{"compound": "B1 AgBr", "method": "r²SCAN", "bulk modulus [GPa]": 45, "measured": "bulk modulus 40.8 GPa (single crystal, 298 K, from single-crystal elastic constants)"}
{"compound": "Ti4O7", "space_group": "P-1", "method": "vdW-DF2", "volume [Å³/atom]": 11.2, "measured": "volume 10.56 Å³/atom (diffraction)"}
{"compound": "Be2BO4H", "space_group": "Pbca", "method": "r2SCANh", "calculated least direct gap [eV]": 7.47}
{"compound": "1T-ZrSe2", "space_group": "P-3m1", "method": "optB88-vdW", "remark": "without LO-TO splitting", "top optical phonon [cm-1]": 240}
{"compound": "PdI2O6", "space_group": "Pbca", "method": "PBE0", "calculated least direct gap [eV]": 3.97}
{"compound": "YbP", "space_group": "Fm-3m", "method": "r2SCAN+rVV10", "cohesive energy [eV per atom]": 4.36}
{"compound": "chalcopyrite AlCuTe2", "method": "HSEsol", "energy of formation [eV/atom]": -0.49}
{"compound": "In2ZnTe4", "space_group": "I-4", "method": "r²SCAN", "energy of formation [eV/atom]": -0.51}